rhombohedral SrSnHfZrO6 [R3m] (-0.5% biaxial strain in the (0001) plane) was studied in DFT-PBE, where its calculated bandgap energy equals 3.27 eV.
Within DFT-PBEsol, monoclinic TiPtSi2 [Pm] (+2% uniaxial strain along [100]) is found to have a largest Ti–ligand distance in the first coordination shell of 3.081 Å and a mean transverse normal strain of -0.872 %.
orthorhombic ScCuSTe [Pmm2] was studied in DFT-PBEsol, where its heat of formation equals -0.97 eV per atom.
Within DFT-PBE, tetragonal PbZrO3 (lead zirconate) [I4/m] is found to have a mean atomic volume of 18.1 Å^3/atom. When PbZrO3 (Pbam) is measured, the volume is 14.25 Å³/atom (300 K, diffraction).
tetragonal Sr2RuNbO6 [P4/mmm] was studied in DFT-PBEsol, where its density of states N(E) averaged over approximately E_F ± 0.2 eV equals 0.265 states/eV per atom and its highest spin moment of any atom equals 0.781 μ_B.
Within rSCAN, Ba2HfZrO6 [Fm-3m] (-3% biaxial strain in the (001) plane) is found to have a calculated min. direct gap of 3.853 eV.
Within rev-vdW-DF2, monoclinic SbB5N6 [Cm] (on the lattice of AlB5N6) is found to have a directionally averaged hole effective mass (harmonic mean) of 0.746 mₑ.
Within DFT-r2SCAN, Be3ZnS3Se [R3m] is found to have a directionally averaged hole effective mass (harmonic mean) of 0.458 mₑ, a G_VRH of 52.83 GPa, a Young's modulus E in the Hill approximation of 131.4 GPa, a C11 of 158.9 GPa and a C12 of 47.71 GPa.